Calculated properties

MoTeS (I-4m2)
functional: a Pourbaix diagram (r2SCAN+D4, with tabulated energies of ions and oxides)
fraction of non-O, non-H atoms dissolved or released as gas at pH 0 and 0 V: 67 %
volume of oxygen-bearing solid decomposition products relative to the original volume at 0 V and pH 0: 0.0

NiTeSe (P21/c)
functional: a Pourbaix diagram (r2SCAN, with tabulated energies of ions and oxides)
fraction of non-O, non-H atoms dissolved or released as gas at pH 0 and 0 V: 67 %
volume of oxygen-bearing solid decomposition products relative to the original volume at 0 V and pH 0: 0.0
ΔG_pbx (pH 0, 0 V): 0.17 eV/atom

RbMo3Te3 (P63/m)
functional: a Pourbaix diagram (r2SCAN+rVV10, with tabulated energies of ions and oxides)
fraction of non-O, non-H atoms dissolved or released as gas at pH 0 and 0 V: 57 %
volume of oxygen-bearing solid decomposition products relative to the original volume at 0 V and pH 0: 0.0